DFT results

crystal & symmetry & system & functional & result & measured \\
\hline
tungsten hemiboride & I4/mcm, #140 & - & DFT-LDA & density of states within about 0.4 eV of the Fermi energy 0.554 states/eV per atom & - \\
La-W-Fe compound LaWFe & Imma, #74 & - & SevenNet-0 (machine-learned potential) & Debye characteristic temperature from elastic data 150.1 K & - \\
Ti-Ni-Pt compound Ti$_{4}$NiPt & P4/nmm, #129 & 2 + 2 superlattice & PET-OMat-S (machine-learned potential) & bulk elastic modulus 144 GPa & - \\
L10 NiFe & P4/mmm, #123 & - & HSE06 hybrid DFT & V/N 12 Å3/atom & volume = 11.49 Å³/atom (diffraction) \\